Calculated properties

Formula & Space group & Case & Functional & Remark & Result & observed \\
\hline
GaBCO & - & sheet & DFT-PBE & doubtful & electron affinity χ 5.08 eV & - \\
CoPt2NiSi4 & Pm, monoclinic & - & revPBE & doubtful: it includes the strain energy of another functional's geometry & enthalpy of formation -0.57 eV/atom & - \\
LiGe2N3 & Cmc21 & - & DFT-PBEsol & - & static dielectric constant ε_0 9.6 & - \\
HfSSe & P3m1, trigonal & ε_biax = +3% in the (0001) plane & rev-vdW-DF2 & - & strain energy per atom 18.91 meV/atom; mean in-plane stress σ_∥ (positive = tensile) 4.084 GPa & - \\
CaF2-type CoSi2 & - & ε_biax = -2.25% in the (110) plane & PET-MAD-S 1.6 (machine-learned potential) & - & mean atomic volume 12.1 Å³/atom & unstrained CoSi2 (Fm-3m): volume 12.87 Å³/atom (diffraction) \\
HgAl2Te4 & I-4 & at 1 GPa & DFT (LDA) & - & mean atomic volume 29.5 Å³/atom & - \\
Ru4Pt2NiAl7 & P4mm, tetragonal & -2.4% uniaxial deformation along [110], cell otherwise fixed & DFT-r2SCAN & doubtful & strain energy per atom 9.545 meV/atom & - \\
W2Mo2SeTe7 & P3m1, trigonal & - & DFT-PBEsol & - & computed E_g^dir 0.818 eV & - \\
InAlN2 & P3m1, trigonal & - & DFT-PBEsol & - & C33 311.4 GPa; C44 59.84 GPa; Hill-averaged Poisson ratio 0.305; Vickers hardness predicted by an empirical model 10.97 GPa; longitudinal wave speed c_L in a polycrystal 6.890 km s⁻¹; transverse elastic wave velocity in the polycrystal 3.648 km s⁻¹ & - \\
Ga4Br7 & R-3m & +1.5% biaxial strain in the (0001) plane & DFT-PBEsol & - & electron effective mass 0.50 m₀ & - \\
In2PAs & Pmn21, orthorhombic & - & HSEsol & - & computed E_g^dir 0.829 eV & - \\
Ta4C3Si & P63/mmc, hexagonal & - & DFT-r2SCAN & without LO-TO splitting & maximum zone-center phonon frequency (no LO-TO splitting) 667 1/cm & - \\
NiCu & Cmmm, orthorhombic & - & DFT-PBE & doubtful: it includes the strain energy of another functional's geometry & enthalpy of formation 0.09 eV/atom & - \\
MgCd2SeTe2 & P3m1 & - & revPBE+D3 & - & bulk modulus 42 GPa & - \\
MgSnO3 & C2/m & - & DFT-PBE & - & density 4.822 g/cm3; avg. NN distance r_NN 2.006 Å; a 12.22 Å; cell length b 3.273 Å; lattice parameter c 6.878 Å; β angle of the conventional unit cell 107.0 ° & - \\
thortveitite-type In2Si2O7 & - & at 5 gigapascals & DFT-PBE & - & electron effective mass 0.36 m₀ & - \\
InGa3O6 & R3, rhombohedral & ε_biax = -1% in the (0001) plane & DFT-PBEsol & - & strain energy per atom 3.083 meV/atom; mean in-plane stress σ_∥ (positive = tensile) -4.386 GPa & - \\
MoSn2S6 & C2/m, monoclinic & +2% uniaxial strain parallel to [100] & rev-vdW-DF2 & - & DOS near E_F (about ±0.2 eV) 0.459 states/eV per atom; DOS spin polarization near E_F 35.66 %; maximum spin magnetic moment on a single atom 0.479 Bohr magnetons; strain energy per atom 3.113 meV/atom; σ (uniaxial, tension positive) 2.391 GPa & - \\
Si5C4Ge & R3m, rhombohedral & - & r²SCAN+rVV10 & - & enthalpy of formation -0.05 eV/atom & - \\
LiC & Immm & -2.25% biaxial strain in the (100) plane, other dimensions held & GW (G0W0@PBEsol) & - & computed E_g^dir 5.526 eV & - \\
WMoN2 & Imm2, orthorhombic & +2.4% uniaxial deformation along [010], cell otherwise fixed & MACE-MPA-0 (machine-learned potential) & - & strain energy per atom 16.04 meV/atom; σ (uniaxial, tension positive) 21.16 GPa & - \\
cubic HfO2 & Fm-3m & - & DFT-PBEsol & - & transverse elastic wave velocity in the polycrystal 3.305 km s⁻¹; elastic-constant Debye temperature T_D 501.6 K & HfO2 (P21/c): Debye temperature 484 K (polycrystal, from elastic constants, from sonic-resonance elastic moduli) \\
Al4P3As & Cm & - & MACE-MPA-0 (machine-learned potential) & - & bulk modulus 95 GPa & - \\
Fe5Co4Ni & P4/mmm, tetragonal & - & r²SCAN+rVV10 & - & magnetic moment per atom 2.28 Bohr magnetons per atom & Fe5Co4Ni (alloy, Im-3m): saturation moment per atom 2.126 μB (300 K, VSM saturation at room temperature) \\